Crystal; Symmetry; Case; Method; Result; lab value
KCoO2; P1; -; r2SCAN; volume per atom 16.9 Å3/atom; KCoO2 (P4/nmm): volume 14.36 Å³/atom (diffraction)
Ba3CaGeN4; P-1; -; r2SCAN; formation energy from the elements -0.74 eV/atom; -
chalcopyrite BeSiN2; I-42d; -; diffusion Monte Carlo on cohesion (with LDA's fixed nodes); DMC atomization energy per atom 5.87 eV/atom; -
Sc3VO; P4/mmm; -; PBEsol+DMFT at 600 K with a fixed double counting, paramagnetic; "DMFT-calculated electronic gap of the paramagnet 0.0 eV; instantaneous local moment (DFT+DMFT) 3.06 μ_B; local magnetic moment at long times in dynamical mean-field theory 2.64 μ_B"; -
Zr6AlGe; P-1; -; r2SCAN; volume per atom 21.2 Å3/atom; -
Fe2AlB2; Pbam; (121) surface; r2SCAN; surface energy per unit area 2.63 J/m²; -
Co2CrOsO6; R-3; -; r²SCAN+U; "crystallographic density D_x 7.32 g/cm³; decomposition energy ΔE_d (compound minus competing phases) 70 meV/atom"; -
Co2Te3; R-3; -; r²SCAN+rVV10; B_0 72 GPa; -
Cr2Se2IBr; Pmm2; -; r²SCAN+rVV10; formation energy from the elements -0.84 eV/atom; -
InAlO3; R3c; -; HSE06; "Young's modulus E from the HSE06 hybrid functional 274 GPa; shear modulus (HSE06) 108 GPa; bulk modulus 192 GPa"; -
Sr2AlS3; P2/c; -; r2SCAN; volume per atom 25.6 Å3/atom; -
LaMoO3; Pnma; -; r²SCAN+U; "crystallographic density D_x 6.98 g/cm³; decomposition energy ΔE_d (compound minus competing phases) -73 meV/atom"; -
Cu12GeV4S16; R3m; double counting: fixed, bands: r2scan, kelvin: 600; r²SCAN+DMFT at 600 K with a fixed double counting; relative DMFT spectral weight of the magnetic ions at the poorer gap edge (taken as 0 for no gap or a gap set by a wide band) 0.00 %; -
CaSO4; P213; -; r2SCAN; volume per atom 16.1 Å3/atom; CaSO4 (Cmcm): volume 12.73 Å³/atom (diffraction)
B2O3; Cc; -; r2SCAN; volume per atom 7.2 Å3/atom; B2O3 (P3121): volume 9.05 Å³/atom (diffraction)
Rh4Cu; R-3m; -; r2SCAN; volume per atom 13.4 Å3/atom; -
In2SiS5; C2/m; spin-restricted; r²SCAN+rVV10; computed bandgap 1.26 eV; -
WBeB; Cmcm; -; r2SCAN; "crystallographic density D_x 11.07 g/cm³; decomposition energy ΔE_d (compound minus competing phases) 226 meV/atom; atomisation energy per atom 6.10 eV/atom; density of states at the Fermi energy 0.40 per eV per atom"; -
HfAuGeAs; P4/nmm; -; r2SCAN; "crystallographic density D_x 11.83 g/cm³; decomposition energy ΔE_d (compound minus competing phases) 170 meV/atom; atomisation energy per atom 4.55 eV/atom; density of states at the Fermi energy 0.17 per eV per atom"; -
Mn3AlAs3; C2221; -; r²SCAN+rVV10; computed bandgap 0.48 eV; -
Ge2Sb2Se7; Pmmn; -; r²SCAN+rVV10; formation energy from the elements -0.28 eV/atom; -
NaCuMnGeO4; P2/c; -; r²SCAN+U; volume per atom 11.2 Å3/atom; -
chalcopyrite MgSiN2; -; -; r2SCAN; B_0 188 GPa; MgSiN2 (Pna21): bulk modulus 184 GPa (powder)
SrLa2Cu3O7; Pbam; -; r²SCAN+U; formation energy from the elements -2.31 eV/atom; -